Calculated properties

Crystal & Space group & System & Functional & Remark & Result & measured \\
\hline
Sr2ZrTiO6 & I4/m & neutral Sr vacancy, 40-atom cell, from the pure elements & MACE-MPA-0+D3(BJ) (machine-learned potential) & - & E_form 8.02 eV & - \\
AlGaO3 & R3c, #161 & - & PBE & doubtful: it includes the strain energy of another functional's geometry & formation energy -2.37 eV per atom & - \\
CoFe3NiPt & P3m1, #156 & - & PET-OMat-S (machine-learned potential) & - & minimum optical phonon frequency ω_min at the Γ point (imaginary modes negative) 114.2 cm-1 & - \\
TiMo5 & P4/mmm & (101) surface, 6.0 Å film & PBE & - & average nearest-neighbor distance 2.561 Å; z_max − z_min of the slab's atomic positions 4.619 Å; minimum interatomic distance 2.495 Å & - \\
zinc-blende AlP(110) surface & F-43m, #216 & 5.8 Å thick film & HSE06 & - & electron affinity χ 5.04 eV & - \\
Li2TaNbO6 & R3 & Zn substituting for Li (site 1 of 2), 1 in 8 & PBE & - & unit cell dimension a 5.207 Å; c-axis length 13.97 Å; average distance from the dopant site to its 6 nearest neighbors 2.193 Å; lattice volume change on a per-atom basis 0.767 % & - \\
sillimanite (Al2SiO5) & Pnma & neutral Al vacancy (4-fold site), 32-atom cell & HSE06@PBE & - & calculated widest gap in the density of states around EF 4.253 eV; calculated highest occupied to lowest unoccupied eigenvalue gap 2.046 eV; M_tot per cell 3 Bohr magnetons; maximum local spin moment 0.482 Bohr magnetons & undoped Al2SiO5 (Pnma): band gap = 9.1 eV (single crystal, XPS valence edge plus core-level electron energy loss onset) \\
monoclinic OTi(100) surface & - & 7.9 Å thick film & r²SCAN & doubtful: it includes the strain energy of another functional's geometry & γ_surf 2.46 J/m² & - \\
fluorite-type CoSi2(111) surface & - & 15.3 Å thick film & WC & - & electron work function 5.14 eV & CoSi2 (Fm-3m): work function = 4.4 eV \\
monoclinic AlNbO4(100) surface & C2/m, #12 & 11.6 Å thick film & PBE & - & calculated min. direct gap 3.420 eV & - \\
MgCdZn4O6 & Cm & - & r²SCAN & - & calculated widest gap in the density of states around EF 1.113 eV; calculated highest occupied to lowest unoccupied eigenvalue gap 1.113 eV & - \\
alpha-AlLiO2(10-10) surface & - & 8.2 Å thick film & PBE & - & γ_surf 3.33 J/m² & - \\
Ge3Si3N8 & C2 & - & r²SCAN & doubtful & mh* (harmonic average over directions) 1.383 m_e & - \\
AlInSb2(11-20) surface & P3m1, #156 & 4.5 Å thick film & LDA & - & IP 5.38 eV & - \\
epsilon-Ag3Sn(100) surface & - & 4.8 Å thick film & PET-MAD-S 1.6 (machine-learned potential) & - & γ_surf 0.68 J/m² & - \\
smithsonite (CO3Zn) & R-3c, #167 & - & HSE06@PBE & - & calculated band gap 5.84 eV & - \\